First-principles data

Task: estimate the DFT-HSE06 result for the (110) face of rock-salt CaTe (Fm$\bar{3}$m, #225) (t$_{film}$ = 8.9 Å).
Answer: calculated minimum direct band gap 2.627 eV

Experimentally, SnO2 (P42/mnm) has a band gap of 3.5 eV (n-type electrode).
Task: estimate the DFT-HSE06 result for SnO$_{2}$ (P3$_{2}$21, #154).
Answer: calculated minimum direct band gap 3.424 eV

In experiments on bulk Al2O3 (R-3c), the band gap is 8.8 eV.
Q: What does HSE06@PBE give for the (100) face of theta-Al$_{2}$O$_{3}$ (t$_{film}$ = 17.4 Å)?
A: The calculated minimum direct band gap is 6.190 eV.

Q: What does DFT-PBE give for the (10$\bar{1}$0) face of ScInGa$_{2}$O$_{6}$ (P$\bar{3}$m1, #164) (t$_{film}$ = 11.5 Å)?
A: The calculated minimum direct band gap is 2.008 eV.

Task: estimate the DFT-PBEsol result for CsLiBr2 (P4/nmm).
Answer: calculated minimum direct band gap 4.516 eV

Task: estimate the HSE06@PBE result for the (11$\bar{2}$0) face of α-Li$_{3}$N (t$_{film}$ = 12.6 Å).
Answer: calculated minimum direct band gap 2.062 eV

Task: estimate the HSE06@PBE result for GeC$_{5}$Si$_{2}$ (Cm, #8).
Answer: calculated minimum direct band gap 2.674 eV

In the lab, CdI2 (P63mc) shows a smallest direct gap of 3.8 eV (at an unstated temperature, by optical reflectivity, on a single crystal).
Task: estimate the revPBE+D3(BJ) result for 6H-CdI2 (P-3m1).
Answer: calculated minimum direct band gap 2.657 eV

Q: What does DFT (LDA) give for anhydrite (CaSO$_{4}$) (Cmcm, #63)?
A: The calculated minimum direct band gap is 6.477 eV.

Q: What does DFT (LDA) give for the (11$\bar{2}$0) face of ordered Hg$_{0.5}$Zn$_{0.5}$Se$_{0.5}$Te$_{0.25}$S$_{0.25}$ (R3m, #160) (t$_{film}$ = 8.6 Å)?
A: The calculated minimum direct band gap is 1.011 eV.

Experiment gives BN (hexagonal (layered), P63/mmc) a smallest direct gap of 6.42 eV (film, 300 K, photocurrent excitation spectroscopy).
Q: What does GLLB-SC give for the (110) surface of BN (F-43m) (6.4 Å film)?
A: The calculated minimum direct band gap is 4.967 eV.

Q: What does optB88-vdW give for a freestanding sheet of Mg$_{3}$ICl$_{5}$ (P31m, #157) (2L)?
A: The calculated minimum direct band gap is 4.790 eV.